Computed values

Cd3HgS4 (Amm2) (-1.5% biaxial strain in the (010) plane) was studied in HSE06, where its volume equals 26.7 Å³/atom. Experiment gives LiGaSe2 (Pna21) a volume of 22.98 Å³/atom (diffraction). Within HSE06+D3, orthorhombic lithium gallium selenide (LiGaSe₂) (No. 72) is found to have a volume of 22.8 Å³/atom.